First-principles data

Ti2CuRuNi2Al2 [#99], 1 + 1 superlattice by PET-OMat-S (machine-learned potential) → formation energy -0.50 eV/atom
ZrSnS2TeSe [P3m1], 1 + 1 superlattice by PBE+D3(BJ) → formation energy -0.86 eV/atom
BiSbSTe2, two-dimensional crystal, two layers, turned 180°, Te over Te by HSE06@PBE (remark: doubtful) → ionization potential 5.07 eV
HfTiSe2S2 [#156] by r2SCAN+D3(BJ) → volume 22.1 Å³/atom
SrSO3 [#11] by GGA-PBEsol → mean distance from S to its 3 nearest neighbours 1.544 Å
rock-salt ZrN [#225] by DFT-LDA → formation energy -2.19 eV/atom [experimental value: formation enthalpy -87 kcal/mol (298 K)]
Cu2InSb [#31] by r²SCAN (remark: doubtful: it includes the strain energy of another functional's geometry) → formation energy 0.07 eV/atom
GaZnSb [F-43m] by MACE-MPA-0 (machine-learned potential) → elastic constant C11 33.43 GPa, elastic constant C12 39.47 GPa, elastic constant C44 -22.23 GPa, highest zone-centre vibration of the computed cell 116.8 cm⁻¹
BaSrHf2O6 [Fm-3m] by r²SCAN (remark: doubtful) → hole mass (harmonic mean over directions) 1.247 m_e
YBiSc2O6 [#164], 1 + 1 superlattice by HSE → calculated band gap 2.42 eV
wurtzite ZnO [#186] by rigid-ion Morse (force field) → volume 11.6 Å³/atom [experimental value: volume 11.90 Å³/atom (293 K, diffraction)]
ordered Mg0.5Zn0.5O [#123] by GGA-PBE → calculated band gap 1.82 eV [experimental value: Mg0.5Zn0.5O (alloy): band gap 4.5 eV (film)]
HfZr2MoC2N2 [#6], 2 + 2 superlattice by GGA-PBEsol → formation energy -0.78 eV/atom
L10 PdPt [#123], 1 + 1 superlattice by GGA-PBEsol → density 17.00 g/cm³, mean distance to the nearest neighbour 2.750 Å, lattice constant a 2.754 Å, lattice constant c 3.882 Å, mean distance from Pd to its 12 nearest neighbours 2.751 Å, mean distance from Pt to its 12 nearest neighbours 2.751 Å
BiSbSeTe2, two-dimensional crystal, two layers, turned 180°, Te over Se by PBEsol+D3 (remark: doubtful) → ionization potential 4.71 eV
Li2BiSbS4 [Pmma], 2 + 2 superlattice by r²SCAN → density 4.736 g/cm³, mean distance to the nearest neighbour 2.674 Å, lattice constant a 5.556 Å, lattice constant b 5.352 Å, lattice constant c 11.15 Å, mean distance from Bi to its 6 nearest neighbours 2.766 Å
Li2SrTaNbO7 [#123], 2 + 2 superlattice by MACE-MPA-0+D3(BJ) (machine-learned potential) → bulk modulus 119 GPa
Ge4SSeTe2 [Pm] by rev-vdW-DF2 (remark: doubtful: the gap is so narrow that the bands may be inverted) → electron effective mass 0.26 m_e
Sc2GaN3 [#71] by PET-OMat-S (machine-learned potential) → formation energy -1.28 eV/atom
WSe2, sheet by rev-vdW-DF2 → electron affinity 3.70 eV
Mn2NiCuSb2 [#115] by SevenNet-0 (machine-learned potential) → bulk modulus 89 GPa
Pb2Sn2SeSTe2 [Pm], 1 + 1 superlattice by GGA-PBE (remark: doubtful: the gap is so narrow that the bands may be inverted) → hole mass (harmonic mean over directions) 0.105 m_e
AgAu [#129], 4 + 4 superlattice by PET-OMAD-S (machine-learned potential) → volume 16.8 Å³/atom
Sc2TaNbRu2Fe2 [P4mm], 1 + 1 superlattice by GGA-PBE (remark: doubtful: it includes the strain energy of another functional's geometry) → formation energy -0.36 eV/atom
CdF2, sheet, two layers, turned 180°, F over F by SCAN → calculated smallest direct gap 4.146 eV
ordered W0.5Mo0.5S2 [#187] by rVV10 → formation energy -0.93 eV/atom
ZrNbTi2Ge4 [#10], 2 + 2 superlattice by GGA-PBEsol → formation energy -0.50 eV/atom
Y2GaN3 [#164] by GGA-PBE → electron effective mass 0.34 m_e
Ru [Fm-3m] by LDA (VWN) → density of states within about 0.4 eV of the Fermi level 1.109 states/eV per atom, Drude plasma energy (mean over directions) 10.38 eV, resistivity times mean free path, ρλ (mean over directions) 3.558 10⁻¹⁶ Ω m² [experimental value: Ru (P63/mmc): product of resistivity and mean free path 5.06 10⁻¹⁶ Ω m² (film, by Fuchs' model, Fuchs-Sondheimer fit of resistivity against thickness)]
ScInGaAlO6 [#146], 1 + 1 superlattice by WC → volume 10.5 Å³/atom
HfVO4 [P-421m], 2 + 2 superlattice by PET-OMat-S (machine-learned potential) → bulk modulus 214 GPa
GaTe, sheet, two layers, turned 180°, Te over Ga by r²SCAN → ionization potential 5.12 eV